First-principles data

vdW-DF2 gives Ti₂NbTe₂ in I4/mmm (in the Hf₂NbTe₂ lattice) (remark: without LO-TO splitting) a highest Γ-point phonon frequency of 220 cm-1.
DFT (PBEsol) gives Ta₅WCN₅ in P3m1 a ΔEf of -1.01 eV/atom.
PET-OMat-S (machine-learned potential) predicts that Hf₃Zn₂In in P4/mmm (uniaxial [001] strain of +1%, laterally clamped) has a minimum optical phonon frequency ω_min at the Γ point (imaginary modes negative) of 59.58 cm-1.
HSE06 hybrid DFT gives Ti₆ZnSn in Pm-3 (in the Ti₆ZnGa lattice) a DOS near EF (about ±0.2 eV) of 0.718 states/eV per atom.
HSE06 hybrid DFT gives YRu₂GeSi in I4mm (remark: doubtful: it includes the strain energy of another functional's geometry) a ΔEf of -0.96 eV/atom.
DFT (PBEsol) gives Mg₃TaN₃ in Cmcm ((100) in-plane biaxial strain of +1%) (remark: without LO-TO splitting) a highest Γ-point phonon frequency of 849 cm-1.
r2SCAN+D3(BJ)-ATM predicts that BaAlGaSiSe₆ in P1 has a mean clamped-ion dielectric constant of 5.744 and a mean long-wavelength refractive index of 2.397.
DFT (PBEsol) gives BaCaPtAl in R3m a C13 of 12.60 GPa, a C33 of 21.75 GPa, a C44 of 4.75 GPa, a direction-averaged Drude plasma frequency of 3.282 eV, an in-plane Drude plasma frequency of 3.576 eV and an intraband plasma frequency ωp (E ∥ c) of 2.597 eV.
SevenNet-0 (machine-learned potential) predicts that MnNi₃Ga₂ in P-3m1 ((0001) in-plane biaxial strain of +0.75%) has a minimum optical phonon frequency ω_min at the Γ point (imaginary modes negative) of 74.96 cm-1.
r2SCAN meta-GGA gives ordered MgTe₀.₅Se₀.₅ in P4/nmm ((2,2) superlattice) a harmonic mean of the directional hole effective masses of 0.518 m₀.
DFT (PBEsol) gives Ta₄CuGa in I422 a minimum optical phonon frequency ω_min at the Γ point (imaginary modes negative) of 80.87 cm-1.
DFT (PBEsol) predicts that Ti₆BAs₂ in P-62m (remark: without LO-TO splitting) has a highest Γ-point phonon frequency of 605 cm-1.
DFT-LDA predicts that Li₃H₃As₂ in Pm has a harmonic mean of the directional hole effective masses of 0.536 m₀.
HSE06 hybrid DFT gives CuCrO₂ in Cmcm (remark: doubtful) a ΔEf of -1.72 eV/atom. In the lab, CuCrO2 (delafossite 3R, R-3m) shows a formation enthalpy of -670.8 kJ/mol (powder, 298 K, third-law analysis of literature emf data with measured heat capacity).
DFT (PBEsol) predicts that MgTiTeO₆ in P312 has a mean atomic volume of 11.2 A^3/atom.
optB86b-vdW predicts that Mg₂CoCu₃ in R-3m has a ΔEf of -0.03 eV/atom.
HSE06 hybrid DFT gives ordered LaSe₁.₅S₀.₅ in Imm2 (remark: doubtful: it includes the strain energy of another functional's geometry) a mixing enthalpy with respect to Immm LaSe₂ and Immm LaS₂ of 28.33 meV/atom.
DFT-LDA predicts that Cr₃N in P6₃22 ((0001) in-plane biaxial strain of -1.5%) has a DOS near EF (about ±0.2 eV) of 0.917 states/eV per atom, an energy difference ΔE with respect to the unstrained lattice of 7.148 meV/atom and a mean in-plane stress (negative in compression) of -7.976 GPa.
MACE-MPA-0 (machine-learned potential) gives Ti₆In₂C in P4/mmm a minimum optical phonon frequency ω_min at the Γ point (imaginary modes negative) of 89.51 cm-1.
r2SCAN meta-GGA predicts that Co₃CuAl₂ in P4mm ((001) in-plane biaxial strain of +1.5%) has a minimum optical phonon frequency ω_min at the Γ point (imaginary modes negative) of 139.3 cm-1.
r2SCAN meta-GGA predicts that zinc-blende SiGe in F-43m (-1.2% biaxial strain in the (110) plane) has a density ρ of 4.001 g/cm^3, an average nearest-neighbor distance of 2.379 Å, a shortest Ge–neighbor distance in the first coordination shell of 2.379 Å, a distance from germanium to the furthest atom in its first coordination sphere of 2.393 Å and a strain along the (110) plane normal of 0.543 %.
r2SCAN meta-GGA gives Ba2LiO2Br in R-3m (on the lattice of Sr2LiO2Br) a theoretical Eg^dir of 4.508 eV.
DFT (PBEsol) predicts that TiIrRhIn in I-4m2 ((001) in-plane biaxial strain of -1%) has a minimum optical phonon frequency ω_min at the Γ point (imaginary modes negative) of 139.5 cm-1.
r2SCAN meta-GGA predicts that Ag8SF6 in R-3 (+1.5% biaxial strain in the (10-10) plane) has a minimum optical phonon frequency ω_min at the Γ point (imaginary modes negative) of 26.45 cm-1.
HSE06 hybrid DFT gives Ba₄N₂HI in R-3m a compression modulus of 36 GPa.
HSE12s gives Si in C2/m (+1% uniaxial strain along [100]) a theoretical band gap of 0.81 eV. Experimentally, unstrained Si (diamond cubic, Fd-3m) has a band gap of 1.12 eV (300 K, absorptance spectroscopy with Tauc analysis).
HSE06 hybrid DFT predicts that chalcopyrite CuGaTe2 in I-42d has a theoretical Eg^dir of 1.324 eV. Measurements on it find a band gap of 1.23 eV (chalcopyrite).
DFT-LDA predicts that Bi₂SnO₅ in Cmc2₁ has a mean atomic volume of 15.2 A^3/atom.
HSEsol gives Ba₂LaO₃F in P4/nmm a theoretical band gap of 3.82 eV.
DFT (PBEsol) predicts that ZnInGaSeS₂Te in P1 has a mean atomic volume of 25.3 A^3/atom.
HISS predicts that InGaSbP in P4/nmm (remark: doubtful) has a DOS near EF (about ±0.2 eV) of 0.336 states/eV per atom.
PET-OMat-S (machine-learned potential) gives Ta₃CrMo₂ in P4/mmm (in the Ta₃WMo₂ lattice) a minimum optical phonon frequency ω_min at the Γ point (imaginary modes negative) of 59.19 cm-1.